Computed values

At the PBE level, orthorhombic Ge2 Mo3 Si2 Zr1 (space group Pmm2, #25) (12 GPa) shows a volume of 15.2 Å3/atom.

At the PBE+D3(BJ) level, hexagonal Mo3 S8 Ta1 (space group P-6m2, #187) (ε_biax = +3% in the (0001) plane) shows a volume of 18.5 Å3/atom.

According to PBE, BaFe2S3 (space group Cmcm) (-0.75% uniaxial strain along [100]) (remark: doubtful) has a volume of 20.2 Å3/atom. In the lab, unstrained BaFe2S3 (Cmcm) shows a volume of 21.70 Å³/atom (diffraction).

At the PBE level, wurtzite cadmium(II) oxide shows a volume of 17.1 Å3/atom. Experiment gives CdO (Fm-3m) a volume of 12.95 Å³/atom (diffraction).

According to MACE-MPA-0 (machine-learned potential), GaAl2Sb3 (space group P3m1) has a volume of 29.9 Å3/atom.

According to r2SCAN+rVV10, WPCl (space group P-6m2) (at 1 GPa) has a volume of 17.3 Å3/atom.

According to PBEsol, ZrTi7N8 (space group P2/m) (+2.4% uniaxial strain along [001]) has a volume of 9.7 Å3/atom.

According to PBE, rhombohedral Al1 As4 In3 (space group R3m, #160) has a volume of 28.0 Å3/atom.

According to PBE, tetragonal Ba2 Ca1 O6 Te1 (space group I4/m, #87) has a volume of 15.3 Å3/atom.

According to PET-OMAD-S (machine-learned potential), Au2Ge (space group Fd-3m) has a volume of 18.9 Å3/atom.

At the PBE level, rhombohedral Al2 Ga3 Sb5 (space group R3m, #160) shows a volume of 30.1 Å3/atom.

At the PBE level, trigonal Al1 Ga1 In1 N3 (space group P3m1, #156) (ε_biax = +0.75% in the (11-20) plane) shows a volume of 10.5 Å3/atom.

At the RPBE level, tetragonal Al3 As2 P1 (space group I-4m2, #119) (-2.25% uniaxial deformation along [100]) shows a volume of 22.8 Å3/atom.

At the PBE level, orthorhombic Hf1 Si6 Ti4 Zr5 (space group Amm2, #38) shows a volume of 17.5 Å3/atom.

At the PBEsol level, trigonal Co6 Cu5 Ru3 (space group P3m1, #156) shows a volume of 11.5 Å3/atom.

According to rev-vdW-DF2, trigonal Ge2 Sb1 Sc1 Te5 (space group P3m1, #156) (ε_biax = +2% in the (0001) plane) has a volume of 29.8 Å3/atom.

At the PBE level, orthorhombic Mo1 Sb2 (space group Pnnm, #58) shows a volume of 23.9 Å3/atom.

At the PET-OMAD-S (machine-learned potential) level, orthorhombic Al2 In2 N3 P1 (space group Pmm2, #25) shows a volume of 14.8 Å3/atom.

At the PET-OMat-S (machine-learned potential) level, hexagonal B1 C2 Nb1 (space group P6_3mc, #186) shows a volume of 10.6 Å3/atom.

According to PET-MAD-S 1.6 (machine-learned potential), hexagonal N6 Nb5 (space group P6_3/mcm, #193) (ε_biax = -1% in the (11-20) plane) has a volume of 11.0 Å3/atom. As measured, unstrained N6 Nb5 (P63/mcm) has a volume of 11.02 Å³/atom (diffraction).

At the PBE+D3(BJ) level, orthorhombic Nb1 Te4 W1 (space group Pmn2_1, #31) (ε_biax = -1.2% in the (100) plane) shows a volume of 24.4 Å3/atom.

According to PET-OMat-S (machine-learned potential), monoclinic B2 Co1 Fe1 (space group P2_1/m, #11) (ε_biax = +1.6% in the (001) plane) has a volume of 8.0 Å3/atom.

According to PBE, monoclinic As1 Au1 O7 P2 (space group C2, #5) has a volume of 13.5 Å3/atom.

According to PET-OMAD-S (machine-learned potential), tetragonal Ga1 In3 Pt2 (space group P-4m2, #115) has a volume of 20.6 Å3/atom.

According to LDA, In4GaN5 (space group Imm2) has a volume of 14.4 Å3/atom.

At the LDA+U level, tetragonal S1 Te1 Zn2 (space group P-4m2, #115) shows a volume of 21.9 Å3/atom.

According to PBEsol, monoclinic Lu1 O8 Ta2 Y1 (space group C2, #5) (+1% uniaxial deformation along [010]) has a volume of 12.0 Å3/atom.

At the PBE level, orthorhombic Ge1 O4 Sn1 (space group Cmmm, #65) (+1.5% uniaxial deformation along [010]) shows a volume of 11.3 Å3/atom.

At the PBEsol level, HfTaCN (space group P4/mmm) shows a volume of 11.2 Å3/atom.

According to PBEsol, orthorhombic Si4 Ta1 Ti1 (space group Amm2, #38) (ε_biax = +1.5% in the (001) plane) has a volume of 14.5 Å3/atom.

According to MACE-MPA-0 (machine-learned potential), hexagonal Hf1 Ni2 Sb1 (space group P6_3/mmc, #194) (ε_biax = +1.5% in the (11-20) plane) has a volume of 16.1 Å3/atom.

According to PET-OMAD-S (machine-learned potential), monoclinic In3 Sn1 (space group C2/m, #12) (remark: doubtful) has a volume of 25.8 Å3/atom.